Calculated properties

inverse spinel magnesium ferrite (space group Imma, no. 74) (on the r2SCAN+U structure) was studied in G0W0 from HSE06, where its calculated energy band gap equals 3.63 eV. Within G0W0 from PBE, In2La2BaS7 (space group Pbam, no. 55) (on the r2SCAN structure) is found to have a calculated energy band gap of 2.37 eV. rock-salt barium monotelluride was studied in PBE0, where its calculated energy band gap equals 2.98 eV. Within r2SCAN0, MgAl2O4 spinel (space group Fd-3m) (on the r2SCAN structure) is found to have a calculated energy band gap of 8.43 eV. Within r2SCANh, CsGeB3O7 (space group Pna2_1, no. 33) is found to have a calculated energy band gap of 6.51 eV. Measurements on CsGeB3O7 (Pna21) find a band gap of 5.76 eV. Within r2SCANh, copper(II) aluminate (space group Fd-3m, no. 227) is found to have a calculated energy band gap of 1.88 eV. cubic BaTiO3 (space group Pm-3m) was studied in HSEsol, where its calculated energy band gap equals 3.27 eV. Experimentally, BaTiO3 (Pm-3m) has a band gap of 3.41 eV (thermal gap from high-temperature equilibrium conductivity (above 600 C), conductivity minimum vs PO2). CsBiGeS4 (space group P21/c) (on the r2SCAN+rVV10 structure) was studied in B3LYP, where its calculated energy band gap equals 2.98 eV. Experimentally, CsBiGeS4 (monoclinic) has a band gap of 2.28 eV. lacunar spinel V4GaS8 (space group F-43m, no. 216) was studied in MS2, where its calculated energy band gap equals 0.00 eV. Measurements on V4GaS8 (F-43m) find a band gap of 0.26 eV (cubic lacunar spinel, single crystal, 300 K, infrared reflectivity). BiSbTeSe2 (space group R3m, no. 160) (on the r2SCAN+rVV10 structure) was studied in G0W0 from r2SCAN, where its calculated energy band gap equals 0.73 eV. In the lab, BiSbTeSe2 (tetradymite solid solution, R-3m) shows a band gap of 0.3 eV (77 K, scanning tunneling spectroscopy). Within LDA, La2S3 (space group Pnma) is found to have a calculated energy band gap of 0.73 eV. In experiments on La2S3 (phase not stated), the band gap is 2.8 eV. chalcostibite copper antimony disulphide (space group Pnma, no. 62) was studied in r2SCANh, where its calculated energy band gap equals 1.52 eV. In the lab, it shows a band gap of 1.5 eV (direct, p-type). Within G0W0 from PBE, Hg3Cs2S4 (space group Ibam, no. 72) (on the r2SCAN+rVV10 structure) is found to have a calculated energy band gap of 3.03 eV. In experiments on it, the optical gap is 2.8 eV (roughly, at an unstated temperature). mercury thioindate thiospinel (on the r2SCAN structure) was studied in evGW0, where its calculated energy band gap equals 1.58 eV. When it is measured, the band gap is 2.0 eV (spinel). In2Li2SiS6 (space group Cc, no. 9) (on the r2SCAN structure) was studied in an optimally tuned hybrid with spin-orbit coupling, where its calculated energy band gap equals 4.02 eV. As measured, it has a band gap of 3.61 eV (powder). Within r2SCAN+D4, orthorhombic palladium disulfide is found to have a calculated energy band gap of 0.18 eV. In the lab, PdS2 (Pbca) shows a band gap of 0.7 eV. Within DD-r2SCANH with spin-orbit coupling, CuLa3GeSe7 (space group P6_3, no. 173) (on the r2SCAN+rVV10 structure) is found to have a calculated energy band gap of 2.17 eV. In the lab, CuLa3GeSe7 (P63) shows a band gap of 2.0 eV (hexagonal, approximate value). CdSiP2 (space group I-42d) (on the r2SCAN structure) was studied in an optimally tuned hybrid with spin-orbit coupling, where its calculated energy band gap equals 2.08 eV. Experimentally, it has a band gap of 2.21 eV (chalcopyrite). rubidium metaborate (space group R-3c, no. 167) was studied in PBE0, where its calculated energy band gap equals 6.34 eV. Within HSE, rock-salt calcium monotelluride is found to have a calculated energy band gap of 2.33 eV. In experiments on it, the optical gap is 4.1 eV. Cd3Cs2Te4 (space group Ibam, no. 72) was studied in HSE, where its calculated energy band gap equals 2.46 eV. Experimentally, it has a band gap of 2.45 eV (direct). Within r2SCANh, Na2Zn3Se4O12 (space group C2/c, no. 15) is found to have a calculated energy band gap of 4.97 eV. Within HSE, double perovskite cesium sodium iron chloride (on the r2SCAN+U+rVV10 structure) is found to have a calculated energy band gap of 3.14 eV. When Cs2NaFeCl6 (Fm-3m) is measured, the optical gap is 2.1 eV (roughly, at room temperature, by optical absorption and photoluminescence, on a single crystal). Within revPBE, Na2Ti2As2O (space group I4/mmm) is found to have a calculated energy band gap of 0.09 eV. Within PBE+U, BiMnO3 (space group C2/c) is found to have a calculated energy band gap of 0.48 eV. When BiMnO3 (C2/c) is measured, the band gap is 0.9 eV (monoclinic distorted perovskite, powder, soft X-ray emission and absorption). SrSn2Se4 (space group Fdd2) was studied in HSE (remark: it relaxed far from the starting structure), where its calculated energy band gap equals 2.05 eV. Within BLYP, vacancy-ordered double perovskite cesium hexabromotellurate(IV) is found to have a calculated energy band gap of 2.22 eV. Experimentally, it has an optical gap of 2.68 eV (powder, UV-visible absorption). Tl2O3 (space group Ia-3) was studied in r2SCANh, where its calculated energy band gap equals 0.17 eV. Experimentally, it has a band gap of 1.4 eV (degenerate n-type). Within TASK, caesium bismuth telluride (space group C2/m, no. 12) (on the r2SCAN+rVV10 structure) is found to have a calculated energy band gap of 0.88 eV. Measurements on it find a band gap of 0.08 eV (approximate). Within PBE0, M-type hexaferrite PbFe12O19 (on the r2SCAN+U structure) is found to have a calculated energy band gap of 3.54 eV. As measured, PbFe12O19 (P63/mmc) has a band gap of 2.3 eV. fluorite-type strontium dichloride was studied in rVV10, where its calculated energy band gap equals 4.87 eV. In experiments on it, the band gap is 7.5 eV (Cl K and L2). Within B3LYP, monoclinic lead(II) chromate is found to have a calculated energy band gap of 3.53 eV. As measured, it has a band gap of 2.3 eV (monazite, monoclinic P21/n, optical absorption).